Simulation summary

At the GGA-PBEsol level, GaIn2As3 [No. 20] shows a lattice constant a of 5.958 Å, a lattice constant b of 17.81 Å, a lattice constant c of 5.943 Å, a density of 5.520 g/cm³, a mean distance to the nearest neighbour of 2.527 Å and a shortest distance between two atoms of 2.476 Å.
According to r²SCAN, FeCo5Ni12 [Cmmm] has a lattice constant a of 10.45 Å, a lattice constant b of 10.56 Å, a lattice constant c of 3.460 Å, a density of 9.168 g/cm³, a mean distance to the nearest neighbour of 2.449 Å and a shortest distance between two atoms of 2.431 Å.
According to HSE06, TlSr2NaCl6 [No. 146] has a lattice constant a of 7.507 Å and a lattice constant c of 19.80 Å.
At the r²SCAN level, Zr_Cu in Ca2CuO3 (dicalcium cuprate) [No. 71] (doped with 20% zirconium) shows a lattice constant a of 3.248 Å, a lattice constant b of 3.832 Å, a lattice constant c of 12.43 Å, a mean distance from the doped site to its 4 nearest neighbours of 2.011 Å and a change in volume per atom of 4.066 %.
At the r²SCAN level, Mn_Nb in Al3Ru6NbTi2 [No. 164] (1 of 4 replaced) shows a lattice constant a of 4.291 Å, a lattice constant c of 10.52 Å, a mean distance from the doped site to its 8 nearest neighbours of 2.591 Å and a change in volume per atom of -0.833 %.
At the r²SCAN level, Al3Ni2Pt [No. 47] shows a lattice constant a of 2.941 Å, a lattice constant b of 5.848 Å and a lattice constant c of 8.831 Å.
At the r²SCAN level, La2FeZnO6 [R-3] shows a lattice constant a of 5.570 Å and a lattice constant c of 13.32 Å.
According to r²SCAN, PdAl [P213] has a lattice constant a of 4.865 Å, a density of 7.697 g/cm³, a mean distance to the nearest neighbour of 2.555 Å and a shortest distance between two atoms of 2.555 Å. Experimentally, it has a = 4.867 Å (FeSi type (B20), high-temperature phase). Experimentally, PdAl (rhombohedral, R-3) has a density of 7.75 g/cm³ (298 K, X-ray density, X-ray diffraction).
At the GGA-PBEsol level, a (001) surface slab of MgCaS2 (~8 Å thick, indexed on the ordered crystal's axes) shows a lattice constant a of 4.033 Å, a lattice constant b of 15.79 Å, a mean distance to the nearest neighbour of 2.535 Å and a height between the outermost atoms of 5.667 Å.
At the GGA-PBEsol level, HgNa [No. 63] shows a lattice constant a of 7.152 Å, a lattice constant b of 10.72 Å, a lattice constant c of 5.141 Å, a density of 7.533 g/cm³, a mean distance to the nearest neighbour of 3.059 Å and a shortest distance between two atoms of 2.995 Å. When it is measured, a = 7.19, b = 10.79, c = 5.21 Å (diffraction, on the paper's own axes).
At the r²SCAN level, As_Ni in NiBa3O4 [No. 167] (1 of 4 replaced) shows a lattice constant a of 7.808 Å, a lattice constant c of 16.88 Å, a mean distance from the doped site to its 3 nearest neighbours of 1.765 Å and a change in volume per atom of 0.740 %.
At the r²SCAN level, ScBa2P2 [No. 15] shows a lattice constant a of 9.678 Å, a lattice constant b of 13.06 Å and a lattice constant c of 6.580 Å.
According to rev-vdW-DF2, In3S4 [No. 12] has a lattice constant a of 6.709 Å, a lattice constant b of 3.861 Å, a lattice constant c of 12.38 Å, a density of 4.984 g/cm³, a mean distance to the nearest neighbour of 2.619 Å and a mean distance from In to its 3 nearest neighbours of 2.602 Å.
According to r²SCAN, Au4Pd2Ti [No. 12] has a lattice constant a of 9.167 Å, a lattice constant b of 3.921 Å and a lattice constant c of 6.423 Å.
According to r²SCAN, Si_As (next to 3 Ga and 1 In) in Ga3InAs3Sb [No. 156] (1 of 12 replaced) has a lattice constant a of 4.136 Å, a lattice constant c of 13.80 Å, a mean distance from the doped site to its 4 nearest neighbours of 2.455 Å and a change in volume per atom of -0.799 %.
According to r²SCAN, Ir substituting for Ta in alpha-Ta2C [P-3m1] (1 in 18) has a lattice constant a of 3.104 Å, a lattice constant c of 4.912 Å, a mean distance from the doped site to its 3 nearest neighbours of 2.234 Å and a change in volume per atom of -0.995 %.
At the r²SCAN level, MnPd2Sn [Fm-3m] shows a lattice constant a of 6.391 Å. As measured, it has a = 6.383 Å (polycrystal, X-ray diffraction).
At the GGA-PBEsol level, B_Si (next to 2 Ge and 2 Si) in Si2GeSn [No. 25] (biaxial ε∥ = +1.5% on (001) ≡ {001}_tet, 6.25% B) shows a lattice constant a of 4.117 Å, a lattice constant b of 4.142 Å, a lattice constant c of 5.630 Å, a mean distance from the doped site to its 4 nearest neighbours of 2.144 Å and a change in volume per atom of -1.380 %.
At the r²SCAN level, Zn_In in AlIn2BSb4 [No. 25] (1 of 8 replaced) shows a lattice constant a of 4.254 Å, a lattice constant b of 8.585 Å, a lattice constant c of 6.232 Å, a mean distance from the doped site to its 4 nearest neighbours of 2.621 Å and a change in volume per atom of -1.802 %.
According to r²SCAN, Ni2YbAs2 [No. 69] has a lattice constant a of 5.662 Å, a lattice constant b of 5.664 Å, a lattice constant c of 9.908 Å, a density of 9.203 g/cm³, a mean distance to the nearest neighbour of 2.488 Å and a mean distance from As to its 5 nearest neighbours of 2.378 Å.
At the r²SCAN level, Y_Sr in RhSrAs [No. 194] (1 of 8 replaced) shows a lattice constant a of 4.182 Å, a lattice constant c of 8.969 Å, a mean distance from the doped site to its 12 nearest neighbours of 3.225 Å and a change in volume per atom of -2.028 %.
According to r²SCAN, Cu_Ni in Ni2CaO5 [No. 59] (1 of 8 replaced) has a lattice constant a of 3.631 Å, a lattice constant b of 10.42 Å, a lattice constant c of 5.433 Å, a mean distance from the doped site to its 5 nearest neighbours of 1.928 Å and a change in volume per atom of 0.543 %.
At the r²SCAN level, Si_Ga in Al5GaAs2Sb4 [No. 156] (1 of 4 replaced) shows a lattice constant a of 4.241 Å, a lattice constant c of 20.90 Å, a mean distance from the doped site to its 4 nearest neighbours of 2.616 Å and a change in volume per atom of 0.070 %.
According to r²SCAN, Sr_Ba in CuBaP2O7 [No. 2] (1 of 4 replaced) has a lattice constant a of 5.221 Å, a lattice constant b of 7.349 Å, a lattice constant c of 7.527 Å, a mean distance from the doped site to its 10 nearest neighbours of 2.817 Å and a change in volume per atom of -2.151 %.
At the r²SCAN level, Si_B in AlBAs2 [No. 115] (1 of 8 replaced) shows a lattice constant a of 3.721 Å, a lattice constant c of 10.68 Å, a mean distance from the doped site to its 4 nearest neighbours of 2.376 Å and a change in volume per atom of 2.474 %.
According to HSE06, AlAuGeSe4 [No. 5] has a lattice constant a of 8.129 Å, a lattice constant b of 10.60 Å, a lattice constant c of 5.747 Å, a density of 5.812 g/cm³, a mean distance to the nearest neighbour of 2.416 Å and a mean distance from Al to its 4 nearest neighbours of 2.411 Å.
At the HSE06 level, S substituting for O (next to 4 Al) in MgAl2O4 [Cmcm] (6.25% S) shows a lattice constant a of 2.873 Å, a lattice constant b of 9.477 Å, a lattice constant c of 9.419 Å, a mean distance from the doped site to its 4 nearest neighbours of 2.220 Å and a change in volume per atom of 7.809 %.
According to GGA-PBEsol, Sr_Np in NpSi3 [No. 123] (1 of 8 replaced) has a lattice constant a of 3.999 Å, a lattice constant c of 3.961 Å, a mean distance from the doped site to its 12 nearest neighbours of 2.867 Å and a change in volume per atom of 1.982 %.
At the r²SCAN level, Pt8Y2P [No. 8] shows a lattice constant a of 5.372 Å, a lattice constant b of 17.19 Å and a lattice constant c of 4.259 Å.
According to HSE06, S_O in FeLa2LiO6 [No. 148] (doped with 8.33% sulfur) (remark: not the ground state) has a lattice constant a of 5.577 Å, a lattice constant c of 13.69 Å, a mean distance from the doped site to its 2 nearest neighbours of 2.282 Å and a change in volume per atom of 8.533 %.
At the r²SCAN level, Hg_Al in AlCu6Mg [No. 187] (1 of 6 replaced) shows a lattice constant a of 5.228 Å, a lattice constant c of 4.258 Å, a mean distance from the doped site to its 12 nearest neighbours of 2.689 Å and a change in volume per atom of 1.255 %.
At the r²SCAN level, double perovskite MoMgBa2O6 shows a lattice constant a of 8.095 Å. In the lab, it shows a = 8.084 Å.